{"formula": "Cu₂S", "sg": "C2/m, No. 12", "xc": "rVV10", "remark": "without LO-TO splitting", "ω_max(Γ) [cm-1]": 253}
{"formula": "Ta₂Pd", "sg": "I4/mmm, No. 139", "xc": "optB86b-vdW", "remark": "without LO-TO splitting", "ω_max(Γ) [cm-1]": 171}
{"formula": "GaTaO₄", "sg": "Cmmm, No. 65", "xc": "HSE06", "remark": "without LO-TO splitting", "ω_max(Γ) [cm-1]": 847}
{"formula": "AlB₂N₂P", "sg": "I4̄m2, No. 119", "case": "at a pressure of 10 GPa", "xc": "r2SCAN", "remark": "without LO-TO splitting", "ω_max(Γ) [cm-1]": 993}
{"formula": "MgHgZnCdTe4", "sg": "Cm", "case": "-3% biaxial strain in the (010) plane", "xc": "HSE06", "remark": "without LO-TO splitting", "ω_max(Γ) [cm-1]": 259}
{"formula": "chalcopyrite ZnSiN₂", "xc": "PBEsol", "remark": "without LO-TO splitting", "ω_max(Γ) [cm-1]": 884}
{"formula": "CsRb2KS2", "sg": "P-4m2", "case": "+3.6% uniaxial strain along [100]", "xc": "PBEsol", "remark": "without LO-TO splitting", "ω_max(Γ) [cm-1]": 176}
{"formula": "ordered CaGe₀.₅Si₀.₅", "sg": "Amm2, No. 38", "xc": "PET-MAD-S 1.6 (machine-learned potential)", "remark": "without LO-TO splitting", "ω_max(Γ) [cm-1]": 295}
{"formula": "PtRh3", "sg": "Cmmm", "case": "on the lattice of PtPd3", "xc": "r2SCAN", "remark": "without LO-TO splitting", "ω_max(Γ) [cm-1]": 199}
{"formula": "YRh₂NiB", "sg": "P4/mmm, No. 123", "case": "-1% axial strain in the [100] direction", "xc": "r2SCAN", "remark": "without LO-TO splitting", "ω_max(Γ) [cm-1]": 542}
{"formula": "ZrCu₂Ga", "sg": "Fm3̄m, No. 225", "case": "-0.75% axial strain in the [111] direction", "xc": "r2SCAN", "remark": "without LO-TO splitting", "ω_max(Γ) [cm-1]": 217}
{"formula": "Al₂PAsO₈", "sg": "Cmmm, No. 65", "case": "shear strain of +2.4% between the [001] and [100] directions", "xc": "HSE06", "remark": "without LO-TO splitting", "ω_max(Γ) [cm-1]": 913}
{"formula": "WRu2Ni", "sg": "P4/mmm", "case": "+1% uniaxial strain along [001]", "xc": "PBEsol", "remark": "without LO-TO splitting", "ω_max(Γ) [cm-1]": 233}
{"formula": "ordered Sr₀.₅Ca₀.₅O₂", "sg": "C2, No. 5", "xc": "r2SCAN+D3(BJ)-ATM", "remark": "without LO-TO splitting", "ω_max(Γ) [cm-1]": 891}
{"formula": "Mg3ZnO4", "sg": "Pm-3m", "xc": "PBEsol", "remark": "without LO-TO splitting", "ω_max(Γ) [cm-1]": 517}
{"formula": "L12 Pt₃Ga", "xc": "PET-MAD-S 1.6 (machine-learned potential)", "remark": "without LO-TO splitting", "ω_max(Γ) [cm-1]": 191}
{"formula": "BaLaS₂F", "sg": "P4/nmm, No. 129", "case": "+0.5% (100) biaxial strain", "xc": "revPBE0", "remark": "without LO-TO splitting", "ω_max(Γ) [cm-1]": 371}
{"formula": "Ag₂ZnSiS₂Se₂", "sg": "C2, No. 5", "xc": "PBEsol", "remark": "without LO-TO splitting", "ω_max(Γ) [cm-1]": 482}
{"formula": "HfPtTi₂S₈", "sg": "P3m1, No. 156", "xc": "r2SCAN+rVV10", "remark": "without LO-TO splitting", "ω_max(Γ) [cm-1]": 375}
{"formula": "SrGa₂O₄", "sg": "C2, No. 5", "xc": "PBEsol", "remark": "without LO-TO splitting", "ω_max(Γ) [cm-1]": 753}
{"formula": "MgYZn₂Hg", "sg": "I4̄m2, No. 119", "xc": "r2SCAN", "remark": "without LO-TO splitting", "ω_max(Γ) [cm-1]": 245}
{"formula": "TaNi₄Cu", "sg": "F4̄3m, No. 216", "xc": "PBEsol", "remark": "without LO-TO splitting", "ω_max(Γ) [cm-1]": 454}
{"formula": "NaLiSrBr₄", "sg": "Cm, No. 8", "case": "at a pressure of 2 GPa", "xc": "PET-OMAD-S (machine-learned potential)", "remark": "without LO-TO splitting", "ω_max(Γ) [cm-1]": 266}
{"formula": "Na₂S₅", "sg": "C2/m, No. 12", "xc": "PBEsol", "remark": "without LO-TO splitting", "ω_max(Γ) [cm-1]": 469, "experiment": "Na2S5 (Pnma): highest zone-centre phonon 488 cm⁻¹ (powder, Raman)"}
{"formula": "Hf₂TiSe₃Te₃", "sg": "P3m1, No. 156", "case": "at a pressure of 1.5 GPa", "xc": "rVV10", "remark": "without LO-TO splitting", "ω_max(Γ) [cm-1]": 256}
{"formula": "Ga4BAs5", "sg": "R3m", "case": "+1% uniaxial strain along [11-20]", "xc": "MACE-MPA-0 (machine-learned potential)", "remark": "without LO-TO splitting", "ω_max(Γ) [cm-1]": 428}
{"formula": "Ti₃Ni₂Au₃", "sg": "P6̄2m, No. 189", "xc": "MACE-MPA-0 (machine-learned potential)", "remark": "without LO-TO splitting", "ω_max(Γ) [cm-1]": 212}
{"formula": "NbW2RuC4", "sg": "Cmm2", "xc": "PET-OMat-S (machine-learned potential)", "remark": "without LO-TO splitting", "ω_max(Γ) [cm-1]": 655}
{"formula": "InGaBi2S2", "sg": "Cm", "case": "+3.38% shear strain between [001] and [010]", "xc": "r2SCAN+D3(BJ)", "remark": "without LO-TO splitting", "ω_max(Γ) [cm-1]": 292}
{"formula": "Cs₂Al₂As₂S", "sg": "C2/m, No. 12", "case": "at a pressure of 2 GPa", "xc": "B3LYP", "remark": "without LO-TO splitting", "ω_max(Γ) [cm-1]": 403}
{"formula": "Pt₂Pb₃Se₂Te₃", "sg": "R3m, No. 160", "xc": "SevenNet-l3i5 (machine-learned potential)", "remark": "without LO-TO splitting", "ω_max(Γ) [cm-1]": 147}
{"formula": "ZrSn₂S₄Se₂", "sg": "P3m1, No. 156", "xc": "MACE-MPA-0+D3(BJ) (machine-learned potential)", "remark": "without LO-TO splitting", "ω_max(Γ) [cm-1]": 336}